Calculations on beta-cobalt pyroarsenate [C2/m] with PBEsol+DMFT yield a largest lasting magnetic moment of any d shell in the paramagnetic regime of 2.920 μ_B and an instantaneous d-shell moment (maximum over sites) of 2.936 μ_B.
Calculations on La2CoNiS6 [R-3] with HSE yield a calculated VBM–CBM gap of 0.00 eV.
Calculations on Rb2PtSe2 [Immm] (+1.2% biaxial strain in the (100) plane) with SOGGA yield a cell volume per atom of 28.9 Å3/atom.
With r²SCAN, we obtain for Sn2Ni [Fm-3m] a cell parameter a of 6.231 Å, a ρ of 8.130 g/cm^3, an average nearest-neighbour interatomic distance of 2.698 Å and an average distance d_avg from Sn to the 4 nearest atoms of 2.698 Å.
Calculations on CuPdSr2 [R3m] (under biaxial strain of -3% in the (11-20) plane) with r²SCAN+SOC yield a cell volume per atom of 31.0 Å3/atom.
Calculations on Sc4GeSe2O [P2/m] with r²SCAN yield a lowest zone-centre optic mode frequency (negative when imaginary) of 78.85 cm^-1.
Calculations on Ti2S [P63/mmc] (on the lattice of Hf2S) with PET-OMAD-S (machine-learned potential) (remark: without LO-TO splitting) yield a highest phonon wavenumber at q = 0 (without LO–TO splitting) of 250 cm^-1.
Calculations on ScGeSbSe4 [R3m] with r²SCAN+rVV10 yield a formation enthalpy of -0.82 eV atom⁻¹.
Calculations on ordered Cs0.5K0.5CaAs [P4mm] with LDA yield a cell volume per atom of 32.7 Å3/atom.
With GGA-PBEsol, we obtain for AgYAs [P-6m2] (lattice fixed to that of YPdAs) a N(E) within ~0.2 eV of EF of 0.523 states/eV per atom, an average Fermi velocity of 4.656 10⁵ m/s, a Drude plasma energy ħω_p averaged over directions of 4.135 eV, a Drude ħω_p (ab-plane component) of 4.107 eV, an intraband plasma energy for polarisation parallel to the c axis of 4.190 eV and a product of resistivity and electron mean free path, averaged over directions of 14.45 10⁻¹⁶ Ω m².
With SevenNet-l3i5 (machine-learned potential), we obtain for Lu2Sr3O5Te [P4/mmm] (remark: without LO-TO splitting) a highest phonon wavenumber at q = 0 (without LO–TO splitting) of 673 cm^-1.
When unstrained Lu4Ba3O9 (R3) is measured, the volume is 16.24 Å³/atom (diffraction). Calculations on Lu4Ba3O9 [R3] (under biaxial strain of -2.4% in the (10-10) plane) with MACE-MPA-0 (machine-learned potential) yield a cell volume per atom of 15.9 Å3/atom.